DFT results

| Compound | Space group | System | lab value | Method | Result |
|---|---|---|---|---|---|
| Ag2CO3 | P21/m | - | - | r²SCAN+rVV10 | shear modulus 19 GPa; modulus of elasticity 52 GPa |
| ThPdSi | I4₁md, no. 109 | (110)-oriented surface | - | r2SCAN | surface energy per unit area 1.40 J/m2 |
| Ag₂ZnSiSeS₃ | Cm, no. 8 | - | - | r²SCAN+rVV10 | mass density 4.74 g/cc; E_hull (compound itself excluded from the hull) 48 meV per atom; cohesive energy of the solid 3.63 eV/atom |
| Ag₂HgSiTe₂Se₂ | C2, no. 5 | bismuth atom occupying a tellurium lattice site (BiTe) | - | the study of a defect (r²SCAN+rVV10, along one configuration coordinate) | FWHM of the defect emission band at room temperature 0.26 eV; defect electron-phonon coupling strength (Huang-Rhys S) 12.8 |
| TiNiSi-type LaPtSn | Pnma, no. 62 | - | volume 23.63 Å³/atom (diffraction) | r²SCAN+rVV10 | cell volume per atom 23.8 A^3/atom |
| Ag2IrO4 | P2/m | - | - | r2SCAN | shear modulus 23 GPa; modulus of elasticity 55 GPa |
| SrMgIn3 | I-4m2 | - | - | r²SCAN+rVV10 | magnetic moment per atom 0.00 Bohr magnetons per atom |
| ScGa₂ | Cmmm, no. 65 | (010)-oriented surface | - | RPBE | RPBE adsorption energy of N -0.63 eV |